DFT results

Q: What does HSE06, of the electrons alone, at long wavelengths give for CsLuO2 [P63/mmc]?
A: The Δn is 0.037 and the refractive index (RI) is 1.927.

Q: What does r2SCAN, of the electrons alone, at long wavelengths give for HgAlS2 [Amm2]?
A: The Δn is 0.310 and the refractive index (RI) is 2.473.

Q: What does r2SCAN, of the electrons alone, at long wavelengths give for NaLiBe2F6 [C2/c]?
A: The Δn is 0.004 and the refractive index (RI) is 1.379.

Task: estimate the r2SCAN, of the electrons alone, at long wavelengths result for KB2F7 [Pc].
Answer: Δn 0.015 and refractive index (RI) 1.338

Task: estimate the HSE06, of the electrons alone, at long wavelengths result for PbBiO2Cl [Cmcm].
Answer: Δn 0.117 and refractive index (RI) 2.220

Q: What does r2SCAN, of the electrons alone, at long wavelengths give for Na3VS4 [I-43m]?
A: The Δn is 0.000 and the refractive index (RI) is 2.351.

Q: What does r2SCAN, of the electrons alone, at long wavelengths give for Ba2HfTe2Se2 [I4/mmm]?
A: The Δn is 0.089 and the refractive index (RI) is 2.872.

Q: What does r2SCAN, of the electrons alone, at long wavelengths give for LaIO4 [Pc]?
A: The Δn is 0.097 and the refractive index (RI) is 2.067.

Task: estimate the r2SCAN, of the electrons alone, at long wavelengths result for hexagonal LiI.
Answer: Δn 0.010 and refractive index (RI) 1.752
Experiment gives LiI (Fm-3m) a refractive index of 1.95 (Eu-activated).

Q: What does HSE06, of the electrons alone, at long wavelengths give for BaS2 [C2/c]?
A: The Δn is 0.282 and the refractive index (RI) is 2.087.

Task: estimate the r2SCAN, of the electrons alone, at long wavelengths result for KSr2IO6 [R-3].
Answer: Δn 0.004 and refractive index (RI) 1.761

Q: What does r2SCAN, of the electrons alone give for Li2HgSe2 [C2/m]?
A: The Δn is 0.739 and the refractive index (RI) is 2.405.

Task: estimate the r2SCAN, of the electrons alone, at long wavelengths result for spinel MgSc2Se4.
Answer: Δn 0.000 and refractive index (RI) 2.577

Q: What does r2SCAN, of the electrons alone, at long wavelengths give for Zr(SCN)2S [P1]?
A: The Δn is 0.931 and the refractive index (RI) is 2.342.

Q: What does r2SCAN, of the electrons alone, at long wavelengths give for Pb(N3)Cl [P21/m]?
A: The Δn is 0.618 and the refractive index (RI) is 2.226.

Q: What does r2SCAN, of the electrons alone, at long wavelengths give for LiBaP [P63/mmc]?
A: The Δn is 0.216 and the refractive index (RI) is 2.732.

Task: estimate the r2SCAN, of the electrons alone, at long wavelengths result for TlAsTe2 [R-3m].
Answer: Δn 0.057 and refractive index (RI) 5.830

Task: estimate the r2SCAN, of the electrons alone, at long wavelengths result for WMoO6 [P21].
Answer: Δn 0.335 and refractive index (RI) 2.357

Task: estimate the r2SCAN, of the electrons alone, at long wavelengths result for CsCu3S2 [P-3m1].
Answer: Δn 0.510 and refractive index (RI) 2.238

Q: What does r2SCAN, of the electrons alone, at long wavelengths give for NaSbB6O12 [P-3]?
A: The Δn is 0.165 and the refractive index (RI) is 1.526.

Task: estimate the r2SCAN, of the electrons alone result for bct-BN.
Answer: Δn 0.061 and refractive index (RI) 2.089
When BN (hexagonal layered (hBN), P63/mmc) is measured, the size of the birefringence is 0.9 (single crystal, at 250 nm, optically negative, imaging spectroscopic ellipsometry). When BN (zincblende, F-43m) is measured, the refractive index is 2.117 (nominally at 540-590 nm).

Task: estimate the r2SCAN, of the electrons alone, at long wavelengths result for AcOI [P4/nmm].
Answer: Δn 0.080 and refractive index (RI) 2.079

Task: estimate the r2SCAN, of the electrons alone, at long wavelengths result for Tl2O [P-3m1].
Answer: Δn 0.266 and refractive index (RI) 3.437

Task: estimate the r2SCAN, of the electrons alone result for BPS4 [I222].
Answer: Δn 0.508 and refractive index (RI) 2.077